Computed values

crystal, space group, system, theory, remark, result, experiment
rhombohedral Eu2O2H, R3m, -, GGA-PBE, -, crystal density 7.15 g/cm^3; energy relative to competing phases 58 meV atom⁻¹; cohesive energy per atom 4.65 eV atom⁻¹; electronic density of states at the Fermi level N(EF) 0.51 per eV per atom, -
rhombohedral La2GeI2, R-3m, -, r²SCAN+rVV10, -, energy of exfoliation 12.5 meV/Å², -
SrGa3Te4, P-6m2, -, r²SCAN+rVV10, -, total magnetic moment per atom 0.00 μ_B/atom, -
tetragonal BeB2S4, I-4, -, "HSE06, on the structure from r²SCAN, of the electrons alone, at long wavelengths", -, index of refraction calculated with HSE06 2.415; Δn (HSE06) 0.033, -
orthorhombic PaRbF6, Cmme, -, DD-r²SCANH with spin-orbit coupling, -, difference between the lowest direct and fundamental band gaps (E_dir − Eg) in DD-r2SCANH 0.00 eV, -
rhombohedral TaMg2LuO6, R3, -, HSE, -, volume per atom 11.5 Å³ per atom, -
KAgF3, P21/c, -, r²SCAN, the magnetic order is undecided, maximum on-site magnetic moment 0.40 μ_B; volume magnetization μ0M 0.00 T; magnitude of the spin polarization at the Fermi level 0.0 %; E(lowest non-FM order) − E(FM) -3 meV per magnetic atom, "KAgF3 (orthorhombic distorted perovskite, Pnma): ordered moment = 0.47 μB (for Ag, 2 K, powder neutron diffraction)"
orthorhombic NiBaF4, Cmc2_1, -, HSE, -, calculated electronic band gap 6.16 eV, -
hexagonal ScY2H3Te3, P6_3/mmc, -, G0W0 from r²SCAN, -, minimum direct gap from r²SCAN-based G₀W₀ 2.29 eV; energy of the minimum direct gap above Eg in r²SCAN-based G₀W₀ 0.00 eV, -
orthorhombic VNa3O4, Pmn2_1, start: r²SCAN, GW (G0W0 from r²SCAN), -, calculated electronic band gap 6.95 eV, -
orthorhombic BeO, Pbam, -, r²SCAN, -, crystal density 2.98 g/cm^3; energy relative to competing phases 17 meV atom⁻¹; cohesive energy per atom 6.28 eV atom⁻¹, "BeO (P63mc): density = 3 g/cm³ (fiber), cohesive energy = 1172 kJ/mol (heats of formation)"
Ni12Fe7O24, C2/m, -, "a Pourbaix diagram (r²SCAN+U, with tabulated energies of ions and oxides)", -, "maximum percentage of non-O, non-H atoms lost to dissolution or gas evolution at pH 14 from 0.6 to 1.5 V 45 %; volume of oxygen-bearing solid products relative to the original volume at the maximum Pourbaix decomposition energy (pH 14, 0.6 to 1.5 V) 0.6; max. ΔG_pbx (pH 14, 0.6 to 1.5 V) 0.08 eV atom⁻¹", -
monoclinic ZnI2O6, P2_1, -, HSE, -, calculated direct gap Eg^dir 4.69 eV; calculated band-gap energy (incl. SOC) 4.58 eV, "optical gap = 3.9 eV (at room temperature, by optical absorption)"
tetragonal MnTiAs, P4/nmm, -, r²SCAN, -, total magnetic moment per atom 0.63 μ_B/atom, -
BaNiP2, Pmma, -, r²SCAN, -, total magnetic moment per atom 0.00 μ_B/atom, -
orthorhombic PbK2O3, Cmc2_1, start: r²SCAN, G0W0 from r²SCAN, -, minimum direct gap from r²SCAN-based G₀W₀ 3.36 eV; energy of the minimum direct gap above Eg in r²SCAN-based G₀W₀ 0.02 eV, -
orthorhombic GaZnCsS3, P222_1, -, r²SCAN, -, enthalpy of formation -1.07 eV atom⁻¹, -
rhombohedral Y2O3, R-3c, compare: structure, GGA-PBEsol, -, volume V from the PBE functional revised for solids (PBEsol) 14.28 Å³ per atom; PBEsol formation energy -3.605 eV atom⁻¹, "Y2O3 (C-type, Ia-3): formation enthalpy = -1905 kJ/mol, or -3.949 eV/atom; Y2O3 (Ia-3): volume = 14.81 Å³/atom (diffraction)"
hexagonal LuTlF6, P-6m2, -, HSE, -, calculated direct gap Eg^dir 4.15 eV, -
monoclinic MoHfI2Br5, Pc, -, r²SCAN+U+rVV10, -, enthalpy of formation -1.11 eV atom⁻¹, -
hexagonal InFeO3, -, -, r²SCAN+rVV10, -, crystal density 6.24 g/cm^3; energy relative to competing phases 16 meV atom⁻¹; cohesive energy per atom 5.03 eV atom⁻¹, -
Cs2K2Ti3F12, R-3m, -, r²SCAN+U, the magnetic order is undecided, maximum on-site magnetic moment 1.41 μ_B; volume magnetization μ0M 0.15 T; E(lowest non-FM order) − E(FM) 0.0 meV per magnetic atom, -
cubic CoY, Pm-3m, -, r²SCAN, -, rigidity modulus 49 GPa; modulus of elasticity 120 GPa, -
cubic Al4Li, F-43m, -, r²SCAN, -, volume per atom 21.7 Å³ per atom, -